Task: estimate the HSE06 result for Ag$_{2}$PdBr$_{6}$ in P-31c.
Answer: calculated min. direct gap 0.93 eV

Q: What does HSE06 give for MgBeF$_{4}$ in I-4?
A: The calculated min. direct gap is 9.06 eV, the ρ is 1.56 g cm⁻³ and the E$_{compound}$ − E$_{competing}$ phases is 62 meV/atom.

Q: What does r2SCAN give for Na3ScCl6 in P21/c?
A: The calculated min. direct gap is 4.50 eV.

Task: estimate the r2SCAN+U result for Sr4MnO5 in P-1.
Answer: calculated min. direct gap 2.43 eV

Task: estimate the HSE06 result for BiHgO$_{2}$Cl in P4/nmm.
Answer: calculated min. direct gap 3.03 eV

Task: estimate the HSE06 result for TlZn$_{3}$PTe$_{3}$ in R3m.
Answer: calculated min. direct gap 0.87 eV

Task: estimate the r2SCAN result for LiMnAs in Fddd.
Answer: calculated min. direct gap 1.09 eV

Task: estimate the PBE result for type-a potassium trifluorocuprate(II).
Answer: calculated min. direct gap 0.50 eV

Task: estimate the PBE result for LiSCN in Pnma.
Answer: calculated min. direct gap 3.03 eV

Q: What does r2SCAN+D3 give for Cd$_{4}$GaSbTe$_{4}$ in R3m?
A: The calculated min. direct gap is 0.38 eV.

Task: estimate the r2SCAN+U result for FeVO$_{3}$(OH) in Cc.
Answer: calculated min. direct gap 1.25 eV

Q: What does HSE06 give for Li$_{5}$TiN$_{3}$ in Imm2?
A: The calculated min. direct gap is 4.51 eV.

Q: What does HSE06 give for NaIn$_{3}$F$_{6}$ in Fm-3m?
A: The calculated min. direct gap is 4.06 eV.

Q: What does HSE06 give for ordered KMg$_{0.5}$Zn$_{0.5}$Sb in P-4m2?
A: The calculated min. direct gap is 0.79 eV.

Q: What does HSE06 give for lanthanum oxide iodide in P4/nmm?
A: The calculated min. direct gap is 4.70 eV.
Experiment gives it an optical gap of 4.82 eV (powder, diffuse reflectance edge).

Q: What does HSE06 give for Ga$_{3}$PSe$_{3}$ in Pc?
A: The calculated min. direct gap is 1.91 eV.

Q: What does HSE06 give for Tl2O in P42/nmc?
A: The calculated min. direct gap is 1.28 eV.

Q: What does PBE give for K$_{2}$FeAlO$_{4}$ in Pc?
A: The calculated min. direct gap is 1.87 eV.

Q: What does r2SCAN+rVV10 give for tripotassium phosphide in Fm-3m?
A: The calculated min. direct gap is 1.63 eV.

Q: What does HSE06 give for BaTbAgTe$_{3}$ in Cmcm (remark: 4f levels left out)?
A: The calculated min. direct gap is 1.63 eV.

Task: estimate the r2SCAN result for Cu$_{2}$Mn$_{2}$OSe$_{2}$ in I4/mmm.
Answer: calculated min. direct gap 0.99 eV

Task: estimate the r2SCANh result for LaMgBeH$_{7}$ in P1.
Answer: calculated min. direct gap 4.45 eV and ρ 2.92 g cm⁻³

Q: What does r2SCAN+U give for AgCoF3 in R-3?
A: The calculated min. direct gap is 1.95 eV.

Task: estimate the HSE06 result for KTlO2 in R-3m.
Answer: calculated min. direct gap 2.15 eV